Crystal & Symmetry & Case & Theory & Volume [Å³/atom] & lab value \\
\hline
trigonal ordered Hg0.25Cd0.75S0.5Te0.5 & No. 156 & - & WC & 29.0 & - \\
triclinic GaAlCdSe3Te & No. 1 & - & LDA & 26.2 & - \\
Cu2PtNiAl2 & P4mm & - & vdW-DF2 & 14.3 & - \\
tetragonal AgRuSr2N & No. 123 & - & HSE03 & 22.5 & - \\
tetragonal Al5CoLa & No. 123 & at 1.5 GPa & HSE06 & 18.0 & - \\
orthorhombic SnPbSeS & No. 25 & +1% biaxial strain in the (100) plane & SevenNet-l3i5 (machine-learned potential) & 28.2 & - \\
cubic BiAgSrBa & No. 216 & +4.5% biaxial strain in the (111) plane & PBEsol & 35.3 & - \\
monoclinic GaCsSe2 & No. 15 & at 1 GPa & MACE-MPA-0 (machine-learned potential) & 34.1 & - \\
trigonal Al3P2Sb & No. 156 & - & TPSS & 23.5 & - \\
Bi2Ge2O7 & C2/m & at 12 GPa & MACE-MPA-0 (machine-learned potential) & 12.7 & - \\
ZnIn2TiO6 & R3 & - & LDA & 11.2 & - \\
rhombohedral GaCdAsSe & No. 160 & - & PBEsol & 25.1 & - \\
MgBe2As2 & P-3m1 & - & vdW-DF2 & 17.0 & - \\
rhombohedral SnAg2Sb & No. 166 & - & PBEsol & 22.3 & - \\
tetragonal MgS & No. 136 & +2% biaxial strain in the (110) plane & PET-MAD-S 1.6+D3(BJ) (machine-learned potential) & 23.7 & unstrained MgS (Fm-3m): volume 17.61 Å³/atom (diffraction) \\
tetragonal Pb2Mo & No. 140 & - & r2SCAN+SOC & 22.6 & - \\